Simulation summary

| Formula | Space group | System | Functional | Remark | Result | experiment |
|---|---|---|---|---|---|---|
| Nb$_5$InCa$_{10}$O$_{24}$ | P1 | - | G₀W₀@r2SCAN, with spin-orbit coupling where it matters, averaged at 300 K, over all directions | - | average electron effective mass (G0W0) 2.29 mₑ | - |
| ZnCu$_2$GeTe$_3$S | Cm | - | r2SCAN+rVV10 | only rough, in a semimetal | principal plasma energy ratio ħω_p,mid/ħω_p,max 0.68 | - |
| V$_3$NiS$_6$ | P$\bar{1}$ | - | r²SCAN | - | formation energy per atom -1.0 eV atom⁻¹ | - |
| In$_2$Ag$_2$GeS$_6$ | Cc | - | r²SCAN | - | shear modulus μ 17 GPa; Young's modulus (Y) 45 GPa | - |
| pseudobrookite TiFe$_2$O$_5$ | - | - | derived from Berry phases for the Born charges (r2SCAN+U) | - | max. principal BEC of Ti 6.44 e | - |
| WTi$_4$C$_5$ | I4/m | - | r²SCAN | - | cell volume per atom 10 Å³/atom | - |
| La$_4$B$_2$N$_5$ | C2/m | - | r²SCAN | - | mass density 6.53 g cm⁻³; energy relative to the most stable decomposition products -1 meV atom⁻¹; cohesive energy E$_c$ 6.26 eV atom⁻¹; N(E$_F$) 0.11 per eV per atom | - |
| Th3N4 | R-3m | - | HSE | - | calculated minimum direct band gap 2.86 eV | - |
| Sc3Ge2S | Immm | - | isotropic Eliashberg theory in r2SCAN | - | T$_c$ (isotropic Migdal–Eliashberg) 0.0 K | - |
| In$_2$AgSe$_4$ | I$\bar{4}$ | - | r2SCAN+rVV10 | - | transport spin polarization (negative if minority spins dominate) 0.00 %; rms electron velocity at the Fermi level 2.85 10⁵ m/s; lowest intraband plasma frequency over all polarization directions 2.39 eV; ρλ figure of merit 24.9 10⁻¹⁶ Ω m²; minimum ρλ over the transport axes 23.6 10⁻¹⁶ Ω m²; resistivity times electron mean free path along the axis where the product is largest 25.7 10⁻¹⁶ Ω m² | - |
| Ti$_3$Ge | I$\bar{4}$ | - | r²SCAN | - | mass density 5.36 g cm⁻³; energy relative to the most stable decomposition products 16 meV atom⁻¹; cohesive energy E$_c$ 4.97 eV atom⁻¹; N(E$_F$) 0.82 per eV per atom | - |
| Sn$_2$Fe$_5$B | I4/mcm | - | r²SCAN | - | cell volume per atom 14 Å³/atom | - |
| Sr2PdGa3 | P6/mmm | (0001) surface | r²SCAN | - | surface energy γ 0.9 J m-2 | - |
| Si$_2$ON$_2$ | Cmc2$_1$ | - | HSE | - | ion-clamped dielectric constant 3.13; frequency of the lowest-lying optic mode at the zone centre 183 cm⁻¹; maximum phonon frequency ω$_{max}$ at Γ (with NAC) 1240 cm⁻¹ | - |
| CuPd$_6$Mn$_2$ | P4$_2$/mnm | - | r2SCAN+rVV10 | - | bulk modulus B$_0$ 170 GPa | - |
| La2Sc2Si2O | I4/mmm | - | GGA-PBEsol | - | formation energy per atom -1.5 eV atom⁻¹ | - |
| Ca2MgWO6 | P21/c | - | r²SCAN | - | formation energy per atom -3.0 eV atom⁻¹ | - |
| Al$_3$LaCaO$_7$ | P2$_1$ | temperature: 300, mass of: Ca, mass: 87.6 | Boltzmann equation in PET-MAD, on a structure that the potential relaxed and DFT didn't, with Ca's mass set to 87.6 | - | direction-averaged lattice thermal conductivity κ$_{lat}$ at 300 K from the phonon BTE with a machine learning potential and one element's atomic mass altered 1.49 W/(m·K); phonon thermal conductivity κ$_{ph}$ in the best heat-conducting direction at 300 K with the mass of one atomic species altered (Boltzmann transport, machine learning interatomic potential) 1.73 W/(m·K); Boltzmann-transport lattice thermal conductivity κ$_l$ along the poorest-conducting direction at 300 K from a machine-learned force field after mass substitution on one element 1.00 W/(m·K); κ$_L$,max/κ$_L$,min at 300 K with the mass of one element altered (MLIP, BTE) 1.74; directionally averaged lattice thermal conductivity of the isotopically pure crystal at 300 K from the Boltzmann transport equation using a machine-learned interatomic potential, with a modified mass for one element 1.49 W/(m·K); average fractional linewidth Γ/ω at T = 300 K from the ML-potential phonon BTE with a fictitious mass for one atomic species 4.68 % | - |
| SnCaO$_3$ | R$\bar{3}$ | temperature: 300 | HSE | - | largest principal value of the lattice thermal conductivity tensor at 300 K (HSE06, phonon BTE) 13.32 W/(m·K); mean lattice contribution to the thermal conductivity at 300 K with all elements monoisotopic (Boltzmann equation, HSE06) 12.10 W/(m·K); τ$_{4ph}$⁻¹/τ$_{tot}$⁻¹ for heat-carrying phonons at T = 300 K (HSE06, Boltzmann equation) 3.4 %; phonon mean free path at 50% cumulative lattice thermal conductivity at 300 K (BTE, HSE06) 68.6 nm; κ$_{lat}$ (a axis, 300 K, HSE06 BTE) 13.32 W/(m·K); bb component of the lattice thermal conductivity tensor at 300 K (BTE with HSE06 force constants) 13.32 W/(m·K) | SnCaO3 (Pnma): thermal conductivity 0.0327 W/(cm K) (318.7 K, specimen density 5.08 g/cm3, 0.57% water absorption) |
| Zr$_8$O$_3$N | C2/m | (110) facet | r²SCAN | - | surface energy γ 1.9 J m-2 | - |
| Mg2Zr5O12 | P-1 | - | r2SCAN+rVV10 | - | shear modulus μ 78 GPa; Young's modulus (Y) 206 GPa | - |
| ReSc$_6$O$_{12}$ | R$\bar{3}$ | temperature: 300 | Boltzmann equation in the hybrid HSE06 | without scattering by spins | direction-averaged lattice thermal conductivity κ$_{lat}$ at 300 K from the HSE06 phonon BTE 4.35 W/(m·K); phonon thermal conductivity κ$_{ph}$ in the direction where it is lowest, from the Boltzmann equation with HSE06 at 300 K 3.92 W/(m·K); lattice thermal conductivity anisotropy ratio κ$_{max}$/κ$_{min}$ at 300 K (BTE, HSE06) 1.33 | - |
| ordered Mg$_{0.25}$Hg$_{0.25}$Zn$_{0.5}$S | I$\bar{4}$ | - | r2SCANh | - | calculated band gap E$_g$ 2.6 eV | - |
| SnCaSr | Pnma | - | r2SCAN's bands fitted to HSE06's (with spin-orbit coupling) | - | HSE06+SOC band gap of the bands used 0.64 eV | - |
| CdCu$_2$Cl$_4$ | I$\bar{4}$2m | - | HSE | - | calculated band gap E$_g$ 2.5 eV | - |
| Sc$_3$SiS$_2$ | Immm | - | phonons alone in r2SCAN, at 300 K | - | conduction-electron mean free path at 300 K calculated with r2SCAN plus any correction for spin-orbit interaction 11.1 nm; ρ$_{ph}$(300 K) from r2SCAN with any SOC correction 17.29 μΩ cm | - |
| ordered SrSe$_{0.5}$S$_{0.5}$ | R$\bar{3}$m | - | HSE | - | calculated band gap E$_g$ 3.2 eV | - |
| ZrGeO$_4$ | I4$_1$/a | - | PBE0 | without LO-TO splitting | ω$_{max}$(Γ) 809 cm⁻¹ | highest zone-centre phonon 802 cm⁻¹ (powder, Raman spectroscopy) |
| ZrLi$_{11}$As$_5$ | Cm | - | r²SCAN | - | mass density 3.04 g cm⁻³; energy relative to the most stable decomposition products 28 meV atom⁻¹; cohesive energy E$_c$ 3.06 eV atom⁻¹ | - |
| InMg$_2$CuS$_4$ | Pmn2$_1$ | - | HSE | - | formation energy per atom -1.1 eV atom⁻¹ | - |
| Zr$_2$Se$_3$ | R$\bar{3}$ | - | r²SCAN | - | formation energy per atom -1.6 eV atom⁻¹ | - |
| ZrW2O8 | P213 | (110) surface | r²SCAN | - | surface energy γ 0.7 J m-2 | - |